[GGA-PBEsol] cubic CoFe (space group Pm-3m, #221), uniaxial [111] strain of -1%: volume = 10.9 Å³ per atom; vs measured: unstrained CoFe (Pm-3m): volume 11.66 Å³/atom (diffraction)
[SevenNet-l3i5 (machine-learned potential)] HfTiVN3 (space group P3m1), +0.8% biaxial strain in the (11-20) plane: volume = 10.0 Å³ per atom
[r2SCAN meta-GGA] rutile stannic oxide: volume = 12.1 Å³ per atom; vs measured: volume 11.97 Å³/atom (diffraction)
[rev-vdW-DF2] hexagonal ReSSe (space group P6_3mc, #186), at 1 GPa: volume = 18.2 Å³ per atom
[SevenNet-l3i5 (machine-learned potential)] Ti3Mo3Al2C4 (space group P-3m1): volume = 12.8 Å³ per atom
[PET-MAD-S 1.6 (machine-learned potential)] L12 PdCu3 (space group Pm-3m): volume = 12.4 Å³ per atom; vs measured: volume 12.56 Å³/atom (diffraction)
[PET-MAD-S 1.6 (machine-learned potential)] orthorhombic TaWMoP3 (space group Amm2, #38), uniaxial [100] strain of +1.2%: volume = 14.9 Å³ per atom
[PET-OMat-S (machine-learned potential)] tetragonal vanadyl molybdate (VMoO5) (space group P4/n, #85): volume = 14.7 Å³ per atom; vs measured: volume 13.30 Å³/atom (diffraction)
[PBE+D3(BJ)] beta-zirconium nitride iodide, (0001) biaxial strain, ε = -1.5%: volume = 20.2 Å³ per atom
[GGA-PBEsol] MnSe (space group Cmc21), +1% uniaxial strain along [010]: volume = 23.2 Å³ per atom; vs measured: unstrained MnSe (P63mc): volume 24.70 Å³/atom (diffraction)
[PET-MAD-S 1.6 (machine-learned potential)] tetragonal YSc2InN4 (space group I4/mmm, #139): volume = 12.6 Å³ per atom
[r2SCAN meta-GGA] Ti2NbVN4 (space group C2/m): volume = 9.7 Å³ per atom
[GGA-PBE] La-123 (La-123), (001) biaxial strain, ε = -1.5%: volume = 14.1 Å³ per atom
[GGA-PBEsol] ε-iron monosilicide: volume = 10.8 Å³ per atom
[EAM (force field)] antifluorite magnesium plumbide, uniaxial [110] strain of +1%: volume = 30.6 Å³ per atom; vs measured: unstrained Mg2Pb (Fm-3m): volume 26.62 Å³/atom (diffraction)
[r2SCAN meta-GGA] rocksalt magnesium sulphide (space group Fm-3m, #225): volume = 17.5 Å³ per atom; vs measured: volume 17.61 Å³/atom (diffraction)
[PET-MAD-S 1.6 (machine-learned potential)] In5P2Sb3 (space group Imm2), +2% uniaxial strain along [010]: volume = 31.2 Å³ per atom
[SevenNet-0 (machine-learned potential)] rhombohedral CsZnCl3 (space group R-3m, #166): volume = 28.1 Å³ per atom
[GGA-PBE] orthorhombic ordered In0.5Ga0.5P0.5As0.5 (space group Pmm2, #25), (100) biaxial strain, ε = +1%: volume = 25.4 Å³ per atom
[GGA-PBE] monoclinic ordered Cd0.25Zn0.75O (space group Pm, #6), (001) biaxial strain, ε = -1.5%: volume = 13.3 Å³ per atom
[GGA-PBE] rhombohedral ordered SnS1.75Se0.25 (space group R3m, #160), uniaxial [1-100] strain of +0.75%: volume = 25.0 Å³ per atom
[PBE+D3(BJ)-ATM] In2GaAlSe6 (space group P-6m2): volume = 24.6 Å³ per atom
[SevenNet-0 (machine-learned potential)] orthorhombic MoFeB (space group Fmmm, #69), (001) biaxial strain, ε = +1%: volume = 11.0 Å³ per atom
[optB88-vdW] orthorhombic PtAgCuAl (space group Pmmm, #47), uniaxial [010] strain of -1%: volume = 15.0 Å³ per atom